CaBi2O2F (P-3m1) by r2SCAN+rVV10 → volume 19.6 Å³/atom
CdI2-type zirconium(IV) telluride by anisotropic Eliashberg theory in PBEsol → superconducting temperature by anisotropic Eliashberg theory 0.3 K
tetragonal Ba3CaTi4O12 (P4mm, #99) by HSE06 → theoretical band gap 3.42 eV
cubic Li7In (Fm-3m, #225) by r2SCAN → volume 19.1 Å³/atom
trigonal Mg9Se8I2 (P-3m1, #164) by r2SCAN+rVV10 (remark: without LO-TO splitting) → top optical phonon 373 cm-1
hexagonal LiRh6BP3 (P-6m2, #187) by r2SCAN → net moment 0.00 μB/atom
tetragonal ZrNb (P4/nmm, #129) by PET-OMAD, Reuss's bound at 300 K (on a structure that the potential relaxed and DFT didn't) → Reuss bulk modulus at 300 K by a learned potential 99 GPa
rhombohedral Li3Ca2MgAs3 (R3m, #160) by r2SCAN+rVV10 → lowest optical vibration at Γ 88 cm⁻¹, top vibration frequency 458 cm⁻¹
tetragonal Ba2Nb5O8N (P4/mmm, #123) by r2SCAN → net moment 0.00 μB/atom
orthorhombic ScGeH (Cmcm, #63) by linear response in r2SCAN → electron-phonon coupling λ 0.40
orthorhombic antimony(III) fluoride (SbF3) (Ama2, #40) by r2SCAN+rVV10 → energy of formation -2.51 eV/atom; vs observed: formation enthalpy = -916 kJ/mol (298 K)
monoclinic ZnBe4S5 (P2_1, #4) by AMSET (r2SCAN's bands fitted to HSE06's, with spin-orbit coupling) → Seebeck coefficient with 10¹⁹ holes per cm³ at 300 K by AMSET 318 μV/K, mobility of holes at 300 K by AMSET along the second-best axis 58 cm²/(V s), rate at which polar phonons scatter holes in the pure crystal at 300 K 27.8 per ps, share of polar phonons in the pure crystal's scattering of holes at 300 K 84 %
A15 Zr3Sn (Pm-3n, #223) by PBEsol → volume 21.5 Å³/atom; vs observed: volume = 22.31 Å³/atom (diffraction)
monoclinic Li2MoO3(OH)2 (Cc, #9) by r2SCAN+rVV10 → net moment 0.00 μB/atom
tetragonal Zn3WN4 (I-42m, #121), temperature: 300 by Boltzmann equation in r2SCAN → mean lattice thermal conductivity in r2SCAN at 300 K 42.2 W/(m K), lattice thermal conductivity in its worst direction at 300 K by the Boltzmann equation in r2SCAN 41.74 W/(m K), ratio of the best direction's lattice thermal conductivity to the worst's at 300 K by the Boltzmann equation in r2SCAN 1.03, mean width of the phonons, as a share of their frequency, at 300 K by the Boltzmann equation in r2SCAN 0.6 %, share of the lattice thermal conductivity that is tunnelling between modes at 300 K by the Boltzmann equation in r2SCAN 0.0 %
hexagonal thallium bismuth disulfide (TlBiS2) (P6_3/mmc, #194) by r2SCAN+rVV10 → volume 26.7 Å³/atom; vs observed: TlBiS2 (R-3m): volume = 26.59 Å³/atom (295 K, diffraction)
hexagonal LaZnPO (P6_3mc, #186) by r2SCAN → net moment 0.00 μB/atom
Rb2TiSe3 (Cmcm) by r2SCAN+rVV10 (remark: without LO-TO splitting) → top optical phonon 363 cm-1
Ti2TaRu (Fm-3m) by PBE → net moment 0.00 μB/atom
orthorhombic LiB2CN (Pbcm, #57) by r2SCAN+rVV10 → net moment 0.00 μB/atom
BaBe2Si2O7 (Pmn21) by r2SCAN → net moment 0.00 μB/atom
orthorhombic LiAlSiS4 (P222, #16) by r2SCANh → energy of formation -1.16 eV/atom
Pt2TeCl2 (Ibam) by HSE06 → theoretical band gap 1.99 eV
hexagonal LuPt2Zn3 (P6/mmm, #191) by r2SCAN → density 12.67 g/cm³, energy above competing phases 8 meV/atom, cohesive energy 4.12 eV/atom, states at Fermi level 0.47 per eV per atom
cubic ScNi (Pm-3m, #221) by PBEsol → net moment 0.00 μB/atom
cubic Ti3Te (Pm-3m, #221) by PBEsol → net moment 0.00 μB/atom
PbGeTeO6 (P312) by r2SCAN+rVV10 → energy of formation -1.50 eV/atom
β-diindium triselenide by r2SCAN (remark: without LO-TO splitting) → top optical phonon 207 cm-1; vs observed: In2Se3 (3-layer polytype, R3m): highest zone-centre phonon = 247.5 cm⁻¹ (powder, Raman)
orthorhombic tungsten(V) oxytrichloride (WOCl3) (Immm, #71) by r2SCAN (remark: without LO-TO splitting) → top optical phonon 440 cm-1
tetragonal BaCu6P2 (I4/mmm, #139) by r2SCAN+rVV10 → net moment 0.00 μB/atom
HgWO4 (C2/c) by a calculation of effective masses (r2SCAN on HSE06's structure, without spin-orbit coupling) → mean hole mass in r2SCAN 1.44 mₑ, density-of-states mass of the electrons 1.73 mₑ, electron mass in the lightest direction 0.38 mₑ, electron mass in the heaviest direction 2.42 mₑ, electrons' distance to the next band at their edge 0.52 eV, density-of-states mass of the holes 2.63 mₑ
Ti(CN2)2 (Pbcn) by r2SCAN+D4 (remark: without LO-TO splitting) → top optical phonon 2273 cm-1